crystal  symmetry  case  functional  volume per atom [Å3/atom]  experiment
YNi2Si2  I4/mmm  -  PBE  15.0  volume 14.97 Å³/atom (diffraction)
D022 NbAl₃  -  -  LDA  15.3  -
tetragonal Ta₂WCu  P4/mmm  -  PBEsol  15.7  -
trigonal AlBPSb  P3m1  under 12 GPa  PBEsol  17.4  -
tetragonal Ni₂Si  I4/mmm  -  PBE  12.5  Ni2Si (P63/mmc): volume 10.22 Å³/atom (diffraction)
CsCl-type RuAl  -  -0.75% isotropic strain within the (111) plane  PBE  13.4  unstrained RuAl (Pm-3m): volume 13.39 Å³/atom (diffraction)
rhombohedral BeHgS₂  R3m  +2.4% [0001] uniaxial strain  PBEsol  19.3  -
γ-TiAl  -  -3% isotropic strain within the (001) plane  EAM (force field)  16.2  -
B2 MgAg  Pm3̄m  -  PBEsol  17.7  volume 17.64 Å³/atom (diffraction)
α-Sn  Fd-3m  -  r2SCAN  35.4  volume 34.19 Å³/atom (diffraction)
trigonal Nb₂C  P3̄m1  -  PET-OMAD-S (machine-learned potential)  13.8  -
AlB2-type VB₂  -  -  PET-MAD-S 1.6 (machine-learned potential)  7.7  volume 7.82 Å³/atom (diffraction)
IrO2  P42/mnm  -  RPBE  11.0  volume 10.68 Å³/atom (diffraction)
antifluorite Na₂Se  -  +0.5% isotropic strain within the (111) plane  RPBE  28.7  unstrained Na2Se (Fm-3m): volume 26.31 Å³/atom (diffraction)
rock salt KF  -  -  rSCAN  18.5  volume 19.11 Å³/atom (diffraction)
AgCd  Pm-3m  -  PET-OMAD-S (machine-learned potential)  18.1  volume 18.46 Å³/atom (diffraction)